{"compound": "Ta₆Sr₃Si₄O₂₆", "space_group": "P6̄2m", "measured": "volume = 13.47 Å³/atom (diffraction)", "method": "DFT-r2SCAN", "atomic volume [Å^3/atom]": 13.5}